Simulation summary

Compound  Space group  Case  observed  Method  Remark  Result
Cu3Si  Pm-3m  on the lattice of Ni3Si  Cu3Si (phase not stated): resistivity = 53 μΩ cm (film, 293 K)  r2SCAN meta-GGA  -  intrinsic resistivity at 300 K 3.3 uOhm cm
BaGa4  I4/mmm  -  -  DFT-LDA  -  electronic DOS in a window of about ±0.2 eV centered on the Fermi energy 0.264 states/eV per atom
SnPbMg2SeTe3  Pm  -  -  HSE06 hybrid DFT  -  density ρ 5.197 g/cm³; ⟨dNN⟩ 2.784 Å; length of lattice vector a 7.629 Å; lattice parameter b 4.398 Å; lattice parameter c 8.344 Å; interaxial angle β in the conventional cell 107.4 degrees
Ba2HfFeO6  Fm-3m  -  -  PET-OMat-S (machine-learned potential)  -  compression modulus 115 GPa
Mg2Pd3Sb  P-3m1  -  -  LDA (VWN)  -  theoretical band gap 0.00 eV
GdGaO3  R3c  -  -  TASK  -  net magnetization 1.40 μB/atom
MgScPtAu  F-43m  on the lattice of MgScPtCu  -  HISS  -  electronic DOS in a window of about ±0.2 eV centered on the Fermi energy 0.356 states/eV per atom; mean carrier speed at the Fermi energy 10.76 10⁵ m/s
Tl2YbCl4  I4/mmm  -  -  rMS-RPBEl  -  cell volume per atom 34.1 A^3/atom
C3BrN  P21/m  at 2 GPa  -  PET-MAD-S 1.6+D3(BJ) (machine-learned potential)  -  min. optical phonon freq. at Γ (imag. as negative) 39.62 cm^-1
MnAl  Pm-3m  -1.6% biaxial strain in the (110) plane  -  r2SCAN meta-GGA  -  min. optical phonon freq. at Γ (imag. as negative) 307.4 cm^-1
WNi4  R-3m  -  -  r2SCAN meta-GGA  -  theoretical band gap 0.00 eV
NiGaAs  F-43m  -  -  r2SCAN+rVV10  -  theoretical band gap 0.00 eV
MgTe  R-3m  uniaxial [11-20] strain of +2%  unstrained MgTe (P63mc): volume = 32.42 Å³/atom (diffraction)  vdW-DF  -  cell volume per atom 36.3 A^3/atom
MgRh2Ga  Fm-3m  -  -  HSEsol  -  theoretical band gap 0.00 eV
hexagonal Y2O2S  -  -  -  DFT (PBEsol)  -  min. optical phonon freq. at Γ (imag. as negative) 141.1 cm^-1
InAl2As2Sb  Pm  in the unit cell of GaAl2As2Sb  -  MACE-MPA-0 (machine-learned potential)  without LO-TO splitting  highest phonon wavenumber at q = 0 (without LO–TO splitting) 368 cm^-1
Hg5S3SeTe  Imm2  -  -  r2SCAN meta-GGA  -  density ρ 7.608 g/cm³; ⟨dNN⟩ 2.618 Å; length of lattice vector a 4.339 Å; lattice parameter b 4.339 Å; lattice parameter c 30.27 Å; mean distance d_avg of the 4 nearest atoms from the Hg site 2.648 Å
Sr2Ir2ZnCd3  Pm  -  -  DFT (PBEsol)  -  cell volume per atom 23.9 A^3/atom
CSi3  R-3m  -  -  GFN1-xTB (tight binding)  -  cell volume per atom 16.3 A^3/atom
Ag7AuSn2Sb2  Fmm2  -  -  PET-MAD-S 1.6 (machine-learned potential)  -  transverse sound velocity vt of the polycrystalline aggregate 1.187 km s⁻¹; Debye temperature from elastic constants 145.6 K
CuZn2Al6  P-62m  -  -  DFT (PBEsol)  without LO-TO splitting  highest phonon wavenumber at q = 0 (without LO–TO splitting) 300 cm^-1
Mg3Zn2O5  Immm  -  -  r2SCAN meta-GGA  -  cell volume per atom 9.5 A^3/atom
IrSi2  P-62m  -  -  HSE06 hybrid DFT  -  theoretical band gap 0.00 eV
WMo8  I4/mmm  -  -  r2SCAN meta-GGA  without LO-TO splitting  highest phonon wavenumber at q = 0 (without LO–TO splitting) 267 cm^-1